Simulation summary

Compound; Symmetry; Case; expt.; Theory; Remark; Result
Ti4MoNi; P4/mmm; neutral Mo vacancy, 24-atom cell, from the pure elements; -; DFT-PBEsol; -; E_form 1.5 eV
As4AuLa2Pd3; P-4m2; -; -; DFT-r2SCAN; -; "cell length a 4.513 angstrom; c-axis length 9.905 angstrom"
RbInMo2O8 (rubidium indium molybdate); P-3m1; N_O center (1-fold site), 1-in-24 replacement; -; DFT-HSE06; doubtful: it includes the strain energy of another functional's geometry; ΔE_sub 5.4 eV
Ca3LaPt8; P3m1; V_Pt⁰ center (site 1 of 4), 36-atom supercell, referenced to the pure elements; -; r²SCAN+SOC; doubtful: it includes the strain energy of another functional's geometry; E_form 1.6 eV
Mo7Ti; P4/mmm; V_Mo⁰ center (site 4 of 4), supercell size: 32 atoms; -; DFT-PBEsol; -; D(E) averaged from about 0.4 eV below to about 0.4 eV above EF 0.683 states/eV per atom
Cu4Zn2SnGeSe8; C2; -; -; DFT-PBEsol; -; mean atomic volume 22 Å3/atom
As3Sc8SiTe4; R-3m; Si_Te⁰ center (site 2 of 2), supercell size: 32 atoms; -; r²SCAN+SOC; -; D(E) averaged from about 0.4 eV below to about 0.4 eV above EF 0.327 states/eV per atom
Ta8Zn; -; film, in (110) orientation,, ~14 Å thick; -; HISS; -; D(E) averaged from about 0.2 eV below to about 0.2 eV above EF 0.721 states/eV per atom
SrRu2O6; P-31m; -; a = 5.207, c = 5.222 Å (7.5 K, neutron powder diffraction); DFT-r2SCAN; -; "cell length a 5.257 angstrom; c-axis length 5.114 angstrom"
CsRhSe2(11-20) surface; R3m; film thickness 5.8 Å; -; DFT-r2SCAN; -; surface energy σ 0.5 J m-2
CdF6K2Na(100) surface; I4/m; film thickness 6.0 Å; -; DFT-HSE06; -; workfunction 8.6 eV
Ge7Ti4Zn; I-4m2; Si_Ge center (site 3 of 5), doped with 7.14% silicon; -; DFT-r2SCAN; -; D(E) averaged from about 0.4 eV below to about 0.4 eV above EF 0.370 states/eV per atom